First-principles data

At the r2SCAN level, monoclinic InGaSeS in Pm, #6 ((1,1) superlattice) shows an effective mass of electrons of 0.33 m_e. At the PET-OMat-S (machine-learned potential) level, In2Al4As4BiP in P3m1 (1 + 1 superlattice) shows a mean atomic volume of 26.2 Å³/atom. At the PBEsol level, orthorhombic Fe<sub>2</sub>Pt<sub>4</sub>CuNi in Pmma, #51 ((2,2) superlattice) shows an average DOS within approximately ±0.4 eV of the Fermi level of 0.887 states/eV per atom, a spin polarization near the Fermi level of -51.00 % and a largest local spin magnetic moment μ<sub>spin</sub> of 3.246 μ_B. According to LDA, a 2D form of GaTe (remark: doubtful: it includes the strain energy of another functional's geometry) has an E<sub>form</sub> of -0.25 eV atom⁻¹. According to LDA, a 2D form of VSSe (bilayer, parallel stacking, Se over V) has an average DOS within approximately ±0.2 eV of the Fermi level of 0.854 states/eV per atom and a largest local spin magnetic moment μ<sub>spin</sub> of 0.001 μ_B. At the rev-vdW-DF2 level, a 2D form of CdBr<sub>2</sub> (2L, θ = 180°, Br atop Br) shows an ionization potential of 7.35 eV. At the HSE06@PBE level, a 2D form of WSe<sub>2</sub> (bilayer, parallel stacking, Se over Se) (remark: doubtful: the step to a band edge, which was taken from another method's bands, may not hold here) shows a calculated E<sub>gap</sub> of 2.00 eV. At the PBE level, trigonal HfMoCN in P3m1, #156 ((3,3) superlattice) shows a mean atomic volume of 11.5 Å³/atom. In experiments on BaZrO3 (Pm-3m), a = 4.194 Å (perovskite) and the density is 6.26 g/cm³ (pycnometry). According to PBE, cubic BaZrO<sub>3</sub> in Pm-3m, #221 has a unit-cell parameter a of 4.231 Å, a D<sub>calc</sub> of 6.062 g/cm³, an avg. NN distance r<sub>NN</sub> of 2.291 Å and an average distance d<sub>avg</sub> from Ba to the 12 nearest atoms of 2.992 Å. According to LDA, InSc2AlO6 in R3 has an effective mass of electrons of 0.52 m_e. At the PET-OMat-S (machine-learned potential) level, PtNiGe2 in Pmc21 shows a mean atomic volume of 15.2 Å³/atom. According to LAK, CsKSn2I6 in P4/mmm (1 + 1 superlattice) has a directionally averaged hole effective mass (harmonic mean) of 0.061 m_e. At the PBEsol level, orthorhombic In<sub>2</sub>AlGaAsSb<sub>3</sub> in Pmm2, #25 ((1,1) superlattice) (remark: doubtful: it includes the strain energy of another functional's geometry) shows an E<sub>form</sub> of -0.13 eV atom⁻¹. According to PW91, orthorhombic NbMoNi<sub>6</sub> in Pmm2, #25 ((1,1) superlattice) has an average DOS within approximately ±0.4 eV of the Fermi level of 0.772 states/eV per atom. In the lab, LiTaO3 (R3c) shows a volume of 10.56 Å³/atom (diffraction). According to vdW-DF-C09, LiNbO3-type LiTaO<sub>3</sub> has a mean atomic volume of 10.6 Å³/atom. According to GLLB-SC, hexagonal SnGeC<sub>2</sub> in P6<sub>3</sub>mc, #186 has a directionally averaged hole effective mass (harmonic mean) of 0.291 m_e. According to PBE, HfTiV2C2N2 in P4/mmm (1 + 1 superlattice) (remark: doubtful: it includes the strain energy of another functional's geometry) has an E<sub>form</sub> of -0.88 eV atom⁻¹. According to PET-OMAD-S (machine-learned potential), trigonal YSc<sub>2</sub>N<sub>3</sub> in P-3m1, #164 has an elastic constant C<sub>44</sub> of 148.3 GPa. At the LDA level, trigonal TiSeS in P3m1, #156 ((3,3) superlattice) (remark: doubtful) shows an average DOS within approximately ±0.4 eV of the Fermi level of 0.297 states/eV per atom. According to PBEsol, monoclinic MgSiS<sub>3</sub> in Cc, #9 has an E<sub>form</sub> of -0.91 eV atom⁻¹. At the revPBE level, BaNiPdAs2 in P21/m (1 + 1 superlattice) shows an average DOS within approximately ±0.4 eV of the Fermi level of 0.655 states/eV per atom. At the PBEsol+D3(BJ) level, wurtzite MgO in P6<sub>3</sub>mc, #186 shows an effective mass of electrons of 0.34 m_e. At the PBE+D3(BJ) level, a sheet of CuI (two layers, turned 180°, I over a hollow) shows an ionization potential of 4.67 eV. At the PBEsol level, ThGeTe in I4/mmm shows an average DOS within approximately ±0.4 eV of the Fermi level of 0.279 states/eV per atom, a Hill-averaged shear modulus G<sub>H</sub> of 48.04 GPa, a polycrystalline Young's modulus (Hill) of 121.2 GPa, an elastic constant C<sub>11</sub> of 136.8 GPa, an elastic constant C<sub>12</sub> of 55.09 GPa and an elastic constant C<sub>13</sub> of 63.55 GPa.